Compound & Symmetry & System & Functional & Remark & Result & experiment \\
\hline
HfCoGa5 & P4/mmm & - & BEEF-vdW & - & magnetic moment per atom 0.0 μB per atom & - \\
alpha-quartz silicon dioxide & - & - & r2SCAN & - & calculated smallest direct band-gap energy Eg,dir 6.89 eV & SiO2 (P42/mnm): optical gap 8.75 eV (single crystal, 290 K, optical absorption threshold) \\
Cd knock-out event in GaP at −2.5% lattice strain & - & - & VASP (LDA) & - & threshold displacement energy 10.7 eV; minimum electron energy for atomic displacement 395 keV; Frenkel pair energy 4.44 eV; energy barrier for return 0.522 eV & - \\
delafossite CuLaO2 & No. 166 & - & a learned potential, on slabs that it relaxed and DFT didn't & - & area-weighted surface energy of the Wulff shape (MLIP-relaxed slabs, no DFT relaxation) 0.80 J/m^2; Wulff area fraction of the main facet family from slabs relaxed with a machine-learning potential but not with DFT 83 %; equilibrium morphology flatness from MLFF-optimised slabs without DFT re-optimisation 1; equilibrium morphology elongation (slabs optimised with an ML potential, not with DFT) 1.45; sphericity Ψ of the Wulff construction from slabs optimized with a machine-learned interatomic potential and not with DFT 0.84 & - \\
KNaO & No. 129 & - & r2SCAN+rVV10 & - & magnetic moment per atom 0.0 μB per atom & - \\
O4Rb4Ti & No. 15 & - & r2SCAN & - & formation energy per atom -2.2 eV per atom & - \\
Co2IPr2Si2 & No. 11 & - & r2SCAN & - & volume 22 Å^3/atom & - \\
−1%-strained In2AsP & - & - & golden rule with model ε(q) on k·p from HSE with spin-orbit coupling, exact exchange interpolated by composition & - & log10 of the direct Auger recombination coefficient for electrons -30.03 cm⁶/s; log10 of the phononless hole Auger coefficient -28.44 cm⁶/s & - \\
(0001)-oriented niobium disulphide surface & No. 194 & - & PBE & - & work function 6.1 eV & - \\
HfO2: polar orthorhombic HfO2 with 1 N added and 3 O removed, in charge state −1, structure 545805 & - & - & r2SCAN & - & energy relative to the initial configuration -0.79 eV & - \\
silver selenate & No. 70 & H_i center & the study of a defect (r2SCAN, against HSE06's band edges) & - & mid-gap defect formation energy in the most favourable chemical-potential limit 0.93 eV & - \\
Ge2IrTh & No. 71 & - & r2SCAN & - & magnetic moment per atom 0.0 μB per atom & - \\
4H-SiC, doped with 10^18.8 cm⁻³ Al, grown at 2200 °C with anion share 1 & - & - & our DFT code (r2SCAN) & - & log10 of the hole concentration in cm⁻³ 18.08; log10 of the number of compensating elementary charges per cm³ 13.84; dopant supersaturation -1.57 eV & - \\
F|Si1Ge2Si1|NC at −2% strain with 19×10¹² electrons per cm² & - & - & our DFT code (LDA, charged gate) & - & voltage on the gate 0.512 V; capacitance-equivalent oxide thickness 1.76 nm & - \\
ordered Sr0.25Ca0.75O & No. 166 & - & r2SCAN & - & magnetic moment per atom 0.0 μB per atom & - \\
Au9Mg & No. 10 & - & r2SCAN & - & formation energy per atom -0.1 eV per atom & - \\
RaPdZn & P63/mmc & (10-12) surface & r2SCAN & - & work function 2.6 eV & - \\
crystal of GaAs with zinc doping of 10^18.45 per cm³, thermally annealed at 550 °C following 720 °C growth at anion share 0.6 under hydrogen at 10^−1 bar & - & - & our DFT code (r2SCAN) & - & log10 of the hole concentration in cm⁻³ 18.45; log10 of the number of compensating elementary charges per cm³ 12.12; dopant supersaturation -0.919 eV & - \\
Ruddlesden-Popper Sr2TiO4 & I4/mmm & - & r2SCAN & - & crystallographic density Dx 5.01 g/cm3; energy relative to competing phases -11 meV/atom; cohesive energy Ec 6.15 eV per atom & density 4.7 g/cm³ \\
Mg5OsP2H6 & R-3m & - & r2SCAN & - & crystallographic density Dx 3.64 g/cm3; cohesive energy Ec 3.17 eV per atom & - \\
K2BeO2 & P21/c & O vacancy & the study of a defect in DD-RSH-CAM (on r2SCAN's structures) & - & anion vacancy donor level below the conduction band minimum (DD-RSH-CAM) 2.57 eV; DD-RSH-CAM depth of the defect's deepest level from the nearer band edge 3.49 eV & - \\
La2MgNiO6 & No. 148 & - & r2SCAN+U & - & formation energy per atom -2.8 eV per atom & - \\
ordered Mg0.5Zn0.5S & No. 122 & - & r2SCAN & - & crystallographic density Dx 3.03 g/cm3; energy relative to competing phases 26 meV/atom; cohesive energy Ec 3.58 eV per atom & - \\
Rh2Cu & P-3m1 & - & PBEsol & - & volume 13 Å^3/atom & - \\
(112)-oriented strontium disulfide surface & No. 140 & - & r2SCAN+rVV10 & - & γ_surf 0.7 J/m^2 & - \\
(110)-oriented La7Ni9 surface & No. 221 & alternative termination, non-spin-polarized & r2SCAN & perhaps lowered by a distortion & γ_surf 0.8 J/m^2 & - \\
10^19.5 cm⁻³ Ga-doped Ge–50 at.% Si grown at a temperature of 850 °C & - & - & HSE (25% exact exchange in Si, 33% in Ge) defect energies with mass action & - & log10 of the hole concentration in cm⁻³ 19.50; dopant supersaturation -0.343 eV & - \\
AsMgPd & No. 216 & - & r2SCAN & - & formation energy per atom -0.6 eV per atom & - \\
LaMgPbSb & No. 129 & - & r2SCAN & - & calculated band gap 0.0 eV & - \\
Mn2ReRh3 & No. 123 & - & r2SCAN & - & volume 14 Å^3/atom & - \\
magnesium-doped c-GaN with a doping level of 10^16 cm⁻³, grown in 10^−2 bar of hydrogen at 1400 °C (anion share 0.9) and post-annealed at 800 °C & - & - & VASP (PBEsol with hybrid band edges) & hydrogen from H2 or its compound with the anion, whichever gives it the lower chemical potential & acceptor energy level 0.127 eV & - \\
α-magnesium dichloride & - & - & a fit to the RPA's screening (on r2SCAN's bands) & - & range-separation parameter 1.28 Å⁻¹ & - \\